Simulation summary

| crystal | symmetry | system | functional | remark | result | observed |
|---|---|---|---|---|---|---|
| Zr3Te | P4/mmm | (110) surface, 10.5 Å film | hybrid DFT (HSE06) | - | vacuum work function 3.7 eV | - |
| GeP | - | substitutional O impurity at the P site in a sheet, substituted fraction x = 1/18 | DFT (r2SCAN) | - | energy of substitution -0.9 eV | - |
| MgCN₂ | Pnma | (0 1 0) slab, 4.9 Å slab | DFT-PBEsol | - | valence band maximum below the vacuum level 5.2 eV | - |
| Al₂Te₂BrI | Cm | substitutional As impurity at the Te site (site 1 of 2), substituted fraction x = 1/12 | PBEsol+D3(BJ) | doubtful: it includes the strain energy of another functional's geometry | energy of substitution 1.5 eV | - |
| Ta₂PtPd₄ | C2/m | - | DFT (r2SCAN) | - | separation of the closest pair of atoms 2.715 Å | - |
| Mo3Co3Al2 | R32 | Zn substituting for Al, 1 in 8 | DFT-PBEsol | - | energy of substitution 0.7 eV | - |
| VCo₂NiSi₅ | Imm2 | (1 0 0) slab, 5.6 Å slab | DFT-PBEsol | - | vacuum work function 4.8 eV | - |
| IrGeSe | P2₁ | (1 0 0) slab, 11.2 Å slab | HSE12s | - | calculated minimum direct band gap 0.439 eV | - |
| MoNi₅ | Cmmm | - | vdW-DF-C09 | - | density of states N(E) averaged over approximately EF ± 0.2 eV 0.927 states/eV per atom | - |
| Ti₄Co₇Ge₆ | Im3̄m | neutral H at an interstitial site, 34-atom supercell, referenced to the pure elements | hybrid DFT (HSE06) | doubtful: it includes the strain energy of another functional's geometry | defect formation enthalpy ΔHf 0.4 eV | - |
| LaScO3 | P21/m | (001) surface, 6.4 Å film | DFT-PBEsol | - | surface formation energy 0.6 J/m^2 | - |
| LaIrNi2 | R3m | (11-20) surface, 8.4 Å film | DFT-PBEsol | - | density of states N(E) averaged over approximately EF ± 0.2 eV 1.183 states/eV per atom | - |
| Ba₂N₂F | C2/c | - | PET-MAD-S 1.6 (machine-learned potential) | - | lowest zone-center optical phonon frequency (negative if imaginary) 64.30 1/cm | - |
| In₃GaAs₄ | P4̄m2 | neutral As self-interstitial, periodic cell with 32 atoms | DFT (r2SCAN) | doubtful: the moment doesn't fit the electron count, so bands are partly filled on this k-mesh | total spin moment ms of the cell 0.706 μB; largest atomic spin magnetic moment 0.133 μB | - |
| Zr₄SnSiGe₂ | Cm | - | DFT (LDA) | - | density of states N(E) averaged over approximately EF ± 0.4 eV 0.363 states/eV per atom | - |
| Ti2Al5 | C2/m | (100) surface, 11.3 Å film | DFT-PBEsol | - | density of states N(E) averaged over approximately EF ± 0.2 eV 0.783 states/eV per atom | - |
| Co4NiAl5 | P4/mmm | (110) surface, 4.0 Å film | MACE-MPA-0 (machine-learned potential) | - | surface formation energy 2.1 J/m^2 | - |
| AgS2 | Pa-3 | (001) surface, 15.3 Å film | DFT-PBEsol | - | density of states N(E) averaged over approximately EF ± 0.2 eV 0.469 states/eV per atom | - |
| Pb₂TeSe | Pmmm | - | HISS | - | calculated electronic band gap 0.8 eV | PbSe0.5Te0.5 (alloy, Fm-3m): band gap = 0.3 eV (300 K, optical gap) |
| SrHfO₃ | Cmcm | substitutional Re impurity at the Sr site (8-fold site), substituted fraction x = 1/8 | DFT (r2SCAN) | doubtful: the cell's symmetry or starting geometry may have kept it from a lower structure | energy of substitution 9.4 eV | - |
| SrLa₂S₂F₄ | I4/mmm | - | DFT (r2SCAN) | - | me* 0.58 m₀ | - |
| Ca₄BiSb₃O₁₄ | C2/m | - | hybrid DFT (HSE06) | - | mean atomic volume 13 Å³/atom | - |
| CaScBi₂ | R3̄m | (101̄0) slab, 12.2 Å slab | hybrid DFT (HSE06) | doubtful: it includes the strain energy of another functional's geometry | surface formation energy 0.7 J/m^2 | - |
| Sb₄STe₅ | Cm | - | HLE17 | - | calculated electronic band gap 0.4 eV | - |